DFT results

With DFT (PBEsol), we obtain for rock-salt zirconium(III) nitride (ε_biax = -2% in the (001) plane) a phonon-limited resistivity at 300 K of 10.0 μΩ cm. Experimentally, unstrained ZrN (fcc, Fm-3m) has a resistivity of 21 μΩ cm.
Calculations on K2HF in P4/mmm, no. 123 with DFT (PBEsol) yield a volume of 19.6 Å³/atom.
With DFT (LDA), we obtain for IrLi in P-6m2, no. 187 a volume of 12.9 Å³/atom. In experiments on IrLi (P-6m2), the volume is 13.36 Å³/atom (diffraction).
With DFT (PBEsol), we obtain for ScYN2 in P3m1, no. 156 a static dielectric constant of 17.1.
With DFT (r2SCAN), we obtain for fcc metallic silver (+1.5% shear deformation between [110] and [001]) a phonon-limited resistivity at 300 K of 1.8 μΩ cm. In the lab, unstrained Ag (fcc, Fm-3m) shows a resistivity of 1.6 μΩ cm (293 K).
With HSE06@PBE, we obtain for rock-salt strontium monosulfide (uniaxial [001] strain of -1%) a theoretical band gap of 3.44 eV. Experimentally, unstrained SrS (Fm-3m) has a band gap of 4.1 eV (298 K).
Calculations on TiRhAl2 in P4/mmm with DFT (r2SCAN) yield a volume of 14.7 Å³/atom.
Calculations on α-aluminum trihydride (15 GPa) with DFT (PBE) yield a volume of 6.5 Å³/atom. Measurements on AlH3 (Pnnm) at ambient pressure find a volume of 9.52 Å³/atom (293 K, diffraction).
Calculations on rock-salt ScS in Fm-3m with DFT (r2SCAN) (remark: doubtful) yield an electron-phonon coupling constant λ of 0.919. Experimentally, ScS (Fm-3m) has an electron–phonon coupling constant of 0.61 (rocksalt, ceramic, by McMillan's formula, specific heat with McMillan formula).
With DFT (PBE), we obtain for AlB2-type hafnium diboride a lowest optical phonon at the zone centre (negative if imaginary) of 438.6 cm⁻¹.
Calculations on B2AsSb in P-4m2, no. 115 (biaxially strained by -2.25% in the (001) plane, cell otherwise fixed) with DFT (PBEsol) yield a mean distance to the nearest neighbour of 2.106 Å, a shortest distance from Sb to its first shell of neighbours of 2.199 Å and a longest distance from Sb to its first shell of neighbours of 2.199 Å.
Calculations on MgGeN2 (magnesium germanium nitride) in P3m1, no. 156 (ε_biax = +1.5% in the (0001) plane) with DFT (PBEsol) yield an elastic Debye temperature of 579.1 K.
Calculations on ZnSe in P63/mmc with DFT (PBEsol) (remark: doubtful) yield a density of states within about 0.2 eV of the Fermi level of 0.100 states/eV per atom.
Calculations on Al3P2As in P3m1, no. 156 with PET-OMAD-S (machine-learned potential) yield an elastic constant C44 of 35.55 GPa, a Poisson's ratio (Hill average) of 0.279, a Vickers hardness (empirical estimate) of 6.094 GPa, a longitudinal speed of sound in a polycrystal of 6.810 km/s, a transverse speed of sound in a polycrystal of 3.771 km/s and an elastic Debye temperature of 451.6 K.
With DFT (PBEsol), we obtain for IrO2 (iridium(IV) oxide) in P4_2/mnm, no. 136 (9 GPa) an elastic constant C33 of 737.5 GPa, an elastic constant C44 of 108.9 GPa and a Poisson's ratio (Hill average) of 0.373.
Calculations on zinc-blende lithium iodide with hybrid DFT (HSE06) yield a theoretical band gap of 5.16 eV. Measurements on LiI (Fm-3m) find a band gap of 5.9 eV.